Calculated properties

Pb$_{3}$Sb$_{4}$O$_{9}$ (R3) was studied in r2SCAN, where its atomic volume equals 19 Å^3/atom.
Within r2SCAN+D4, Sc2HfH6 (P-3m1) is found to have an atomic volume of 9 Å^3/atom.
Sr$_{2}$NiIr$_{2}$ (Immm) was studied in r2SCAN, where its atomic volume equals 22 Å^3/atom.
When Ba2NiTeO6 (R-3m) is measured, the volume is 13.87 Å³/atom (diffraction). Within r2SCAN+U, Ba2NiTeO6 (Fm-3m) is found to have an atomic volume of 13 Å^3/atom.
Experimentally, PtHg (P4/mmm) has a volume of 16.88 Å³/atom (diffraction). Within r2SCAN, PtHg (P4/mmm) is found to have an atomic volume of 18 Å^3/atom.
Nb$_{13}$Ge$_{3}$ (Fm$\bar{3}$) was studied in r2SCAN, where its atomic volume equals 17 Å^3/atom.
Within r2SCAN+rVV10, Mg$_{2}$Pd$_{2}$GeTe (P$\bar{4}$m2) is found to have an atomic volume of 20 Å^3/atom.
Measurements on CsF (Fm-3m) find a volume of 27.11 Å³/atom (diffraction). CsF (P6$_{3}$/mmc) was studied in r2SCAN, where its atomic volume equals 27 Å^3/atom.